DFT results

crystal & symmetry & system & theory & remark & result & measured \\
\hline
(100) Ba$_{8}$Ca$_{3}$HgO$_{24}$Se$_{4}$ surface & Pm$\bar{3}$m & - & DFT-r2SCAN & may be polar & surface energy γ 0.98 J/m² & - \\
InAlS2 & C2/c & - & DFT-HSE06 & - & calculated band gap E$_{g}$ 2.29 eV & - \\
Al$_{17}$C$_{18}$CoZr$_{36}$ & Amm2 & - & DFT-r2SCAN & the magnetic order is undecided & highest magnetic moment on any atom 1.69 μ_B; net magnetization 0.01 T; absolute spin polarisation at the Fermi level 1 % & - \\
ScZr5N6 & C2/m & (10-1) surface & DFT-r2SCAN & - & E$_{vac}$ − E$_{F}$ 2.03 eV & - \\
NbRuTa$_{2}$ & Fm$\bar{3}$m & - & DFT-r2SCAN & - & magnetic moment 0.00 μB per atom & - \\
Ag6Ga7O14 & R-3 & - & DFT-r2SCAN & - & bulk modulus B$_{0}$ 142 GPa & - \\
Zn2In2Al7P9 & Imm2 & - & r2SCAN+rVV10 & - & density 3.22 g/cm³; energy above the lowest-energy combination of other phases 75 meV per atom; energy of cohesion 3.85 eV/atom & - \\
Al7Ge13Si4Te8 & P3m1 & - & optB86b-vdW & - & density 4.24 g/cm³; energy above the lowest-energy combination of other phases 95 meV per atom; density of states at the Fermi level 0.09 per eV per atom & - \\
BeGa$_{2}$Te$_{4}$ & I$\bar{4}$ & - & r2SCAN+rVV10 & - & donor level depth E$_{C}$ − E$_{D}$ (hydrogenic model) 54.6 meV; donor Bohr radius 11.4 angstrom; effective static dielectric constant seen by a point charge 11.3 & - \\
zinc titanium nitride & Pna2$_{1}$ & - & RPBE & - & energy of nitrogen adsorption with the revised Perdew–Burke–Ernzerhof (RPBE) functional 0.93 eV & - \\
CoGa$_{3}$Mo$_{2}$ & P4$_{1}$32 & - & DFT-r2SCAN & the magnetic order is undecided & highest magnetic moment on any atom 0.25 μ_B; net magnetization 0.03 T; absolute spin polarisation at the Fermi level 10 %; energy advantage of parallel spin alignment over the best alternative arrangement 0.0 meV per magnetic atom & - \\
(301) BaGeN$_{2}$ surface & I$\bar{4}$2d & - & r2SCAN+rVV10 & may be polar & surface energy γ 1.38 J/m² & - \\
K3LiMgAlSbAs2 & Ibam & - & DFT-HSE06 & - & calculated band gap E$_{g}$ 1.76 eV & - \\
CoGe$_{2}$Pt & Pmn2$_{1}$ & - & DFT-r2SCAN & - & mean atomic volume 14.8 Å3/atom & - \\
W3SeF16 & P1 & - & DD-RSH-CAM with spin-orbit coupling & - & calculated band gap E$_{g}$ 4.04 eV & - \\
O$_{11}$Ti$_{6}$ & C2/m & - & DFT-r2SCAN & - & mean atomic volume 12.9 Å3/atom & O11Ti6 (P-1): volume = 10.53 Å³/atom (diffraction) \\